Ni2In3 intermetallic (#164), biaxially strained by +1.5% in the (11-20) plane | r2SCAN | computed bandgap energy 0.00 eV
ZnIn2Te4 (Fd-3m) | PBEsol | computed bandgap energy 0.00 eV; vs observed: ZnIn2Te4 (I-4): band gap 1.4 eV (roughly, a direct gap, at an unstated temperature, by optical absorption)
KLiS (potassium lithium sulfide) (#194) | r2SCANh | computed bandgap energy 4.10 eV
Ga3Al4NAs6 (R3m) | PBEsol | computed bandgap energy 0.00 eV